Computed values

formula	space group	system	experimental value	method	remark	result
BiCa2Mg2P2SbSr2	Cm	-	-	rMS-RPBEl	-	calculated band-gap energy 0.93 eV
GaMoNi2	P4/mmm	-	-	r²SCAN	-	N(E) within ~0.2 eV of E_F 0.825 states/eV per atom; unscreened plasma energy averaged over polarisation directions 5.811 eV; free-carrier plasma energy in the ab plane 6.127 eV; Drude plasma energy ħω_p along the c axis 5.123 eV; orientation-averaged ρλ product 7.191 10⁻¹⁶ Ω m²; resistivity–mean free path product in the basal plane 6.312 10⁻¹⁶ Ω m²
Cu2ORb2Se	Amm2	-	-	DFT-LDA	doubtful	hole effective mass (harmonic mean over directions) 0.508 m₀
AlN	F-43m	+1.5% uniaxial strain along [111], other dimensions held	unstrained AlN (zinc blende, F-43m): band gap 5.34 eV (indirect)	QSGW	-	calculated band-gap energy 5.68 eV
Fe2Ga3	P-3m1	-	-	HSEsol	-	N(E) within ~0.2 eV of E_F 0.175 states/eV per atom; spin polarization near the Fermi level -5.20 %; highest spin magnetic moment among all atomic sites 2.763 Bohr magnetons
ordered InAs0.2Sb0.8	I-4m2	-	-	PET-MAD-S 1.6 (machine-learned potential)	-	bulk modulus K 46 GPa
PtSb2Zr6	P-62m	+3.6% biaxial strain in the (11-20) plane	-	SevenNet-l3i5 (machine-learned potential)	-	lowest q = 0 optical phonon frequency ν_opt (minus sign if imaginary) 51.12 1/cm
vanadium(II) selenide (VSe)	P63/mmc	-1% uniaxial strain along [0001]	unstrained VSe (NiAs type, P63/mmc): a = 3.58, c = 5.977 Å	r²SCAN	not the ground state	unit-cell parameter a 3.799 angstrom; lattice constant c 6.137 angstrom; ρ 5.626 g/cm³; mean nearest-neighbour distance 2.677 angstrom; shortest Se–neighbor distance in the first coordination shell 2.677 angstrom; maximum distance from Se to its first-shell neighbors 2.677 angstrom
Cl6HgNa2Pb	R3	-0.75% uniaxial strain along [1-100]	-	r²SCAN	-	unit-cell parameter a 6.989 angstrom; lattice constant c 18.98 angstrom; ρ 4.112 g/cm³; mean nearest-neighbour distance 2.711 angstrom; shortest Pb–neighbor distance in the first coordination shell 2.826 angstrom; maximum distance from Pb to its first-shell neighbors 2.970 angstrom
Cu7Si	Fm-3m	-0.5% uniaxial strain along [110]	-	r²SCAN	-	ρ 8.543 g/cm³; mean nearest-neighbour distance 2.522 angstrom; shortest Si–neighbor distance in the first coordination shell 2.522 angstrom; maximum distance from Si to its first-shell neighbors 2.536 angstrom; average transverse strain 0.161 %
AlCoMn2	F-43m	-	saturation moment per atom 0.515 μB (polycrystal, 5 K, SQUID VSM magnetisation)	rev-vdW-DF2	-	magnetic moment per atom 1.65 Bohr magnetons per atom
oxovanadium(V) phosphate (VPO5)	P4/nmm	-	-	PBEsol+U+D3(BJ)-ATM	without LO-TO splitting	highest-frequency Γ mode without LO–TO splitting 1118 1/cm
Mg4SiGeO8	P3m1	-	-	GGA-PBEsol	-	ε_s 8.1
CsNaOsO4	I-4	-1.5% biaxial strain in the (100) plane, other dimensions held	-	r²SCAN	-	calculated band-gap energy 1.43 eV
Cd3Zn3SeTe5	P3m1	+2% uniaxial strain along [0001]	-	Stillinger-Weber (force field)	-	lowest q = 0 optical phonon frequency ν_opt (minus sign if imaginary) 27.89 1/cm
Ca2OSnSr	P4/mmm	-	-	DFT-LDA	-	frequency of the highest optical mode at Γ in the computed cell 396.3 1/cm